## CuInO8W2 (P2), uniaxial strain ε = -2% along [001]
PET-OMAD-S+D3(BJ) (machine-learned potential) results
total energy per atom referenced to zero strain: 2.408 meV per atom
σ (uniaxial, tension positive): -3.392 GPa

## Ag2S6TeV3 (P-62m), uniaxial strain ε = -2.4% along [1-100]
PET-OMat-S (machine-learned potential) results
total energy per atom referenced to zero strain: 3.930 meV per atom
σ (uniaxial, tension positive): -2.923 GPa

## AlB7N8 (Cmm2)
GFN1-xTB (tight binding) results
mean atomic volume: 10.2 Å³ per atom

## Mn2AsPS6, sheet
PBEsol results
maximum spin magnetic moment on a single atom: 1.975 Bohr magnetons

## Mg (C2/m)
PET-OMat-S (machine-learned potential) results
G_VRH: 17.65 GPa
VRH Young's modulus: 44.24 GPa
ΔE (vs. P63/mmc phase): -2.23 meV per atom
ν_VRH: 0.254
polycrystalline longitudinal elastic wave velocity vl: 5.487 km/s
transverse elastic wave velocity in the polycrystal: 3.152 km/s
experiment: Mg (P63/mmc): Poisson's ratio = 0.289 (300 K), transverse speed of sound = 3.15 km/s; Mg (hcp, P63/mmc): shear modulus = 17.3 GPa (polycrystal); Mg (hexagonal, P63/mmc): Young's modulus = 45 GPa; Mg (phase not stated): longitudinal speed of sound = 5.77 km/s (polycrystal, drawn and annealed)

## Mo2Ni2W (C2/m), uniaxial strain ε = +1% along [100]
PET-OMat-S (machine-learned potential) results
total energy per atom referenced to zero strain: 1.220 meV per atom
σ (uniaxial, tension positive): 2.784 GPa

## AlC2PbY6 (P4/mmm), ε_biax = -2% in the (001) plane
WC results
mean atomic volume: 22.0 Å³ per atom

## BaYbPCl (R3m)
MACE-MPA-0+D3(BJ) (machine-learned potential) results
C44: 33.37 GPa

## O8P2W (Pnnm)
PBE results
formation enthalpy: -2.03 eV/atom

## Cl12InK4Ta (R-3m), ε_biax = +3% in the (0001) plane
PBEsol results
mean atomic volume: 29.2 Å³ per atom

## Ru2GeSi (Fm-3m)
SevenNet-l3i5 (machine-learned potential) results
mean atomic volume: 13.3 Å³ per atom

## CuGaO2 (R3m)
LDA results
cell parameter a: 3.215 Å
c: 15.34 Å
density: 5.998 g/cm^3
average nearest-neighbour interatomic distance: 1.882 Å
minimum first-shell coordination distance d_min of Ga: 1.830 Å
longest Ga bond length in the first coordination shell: 1.938 Å
experiment: CuGaO2 (R-3m): density = 6.034 g/cm³ (X-ray)

## Fe4O5 (Cmcm)
HSE06 results
maximum spin magnetic moment on a single atom: 3.736 Bohr magnetons

## CO8Si2Sn (C2), ε_biax = +3% in the (010) plane
PBE results
longest Sn bond length in the first coordination shell: 1.993 Å
strain perpendicular to the (010) plane: -1.485 %

## zinc-blende SZn (F-43m), ε_biax = +2% in the (111) plane
PBE results
remark: doubtful
strain perpendicular to the (111) plane: -1.149 %

## Al2GaN2P (P21)
vdW-DF-cx results
me*: 0.23 m₀

## C5Ta4V (C2/m), at p = 9 GPa
r2SCAN results
longest V bond length in the first coordination shell: 2.176 Å
relative volume variation: -2.650 %

## AlLiO6Ti2 (Pmm2)
PBE results
theoretical smallest valence-to-conduction band gap at the same k-point: 3.163 eV

## KNb2O6Sc (P4/mmm)
TPSS results
DOS within ~0.2 eV of EF: 0.491 states/eV per atom

## As2NaSn2 (R-3m)
PBEsol results
mean atomic volume: 25.4 Å³ per atom
experiment: volume = 25.55 Å³/atom (diffraction)

## MgCdW2O8 (P2), +3.6% uniaxial strain along [001]
PET-MAD-S 1.6+D3(BJ) (machine-learned potential) results
total energy per atom referenced to zero strain: 8.603 meV per atom
σ (uniaxial, tension positive): 6.623 GPa

## CdHgS4Zn2 (P3m1), at p = 6 GPa
PBE results
remark: without LO-TO splitting
highest optical phonon frequency at Γ: 359 cm^-1

## Hf2CoNi3Si4 (C222), +1.5% biaxial strain in the (001) plane
PBE results
DOS within ~0.2 eV of EF: 0.567 states/eV per atom
spin polarization near the Fermi level: 4.10 %
maximum spin magnetic moment on a single atom: 0.588 Bohr magnetons
total energy per atom referenced to zero strain: 5.926 meV per atom
mean in-plane stress (negative in compression): 4.718 GPa

## hexagonal BN, uniaxial strain ε = +0.75% along [0001]
r2SCAN results
theoretical band-gap energy: 4.19 eV
experiment: unstrained BN (hexagonal, P63/mmc): band gap = 6.4 eV (approximate)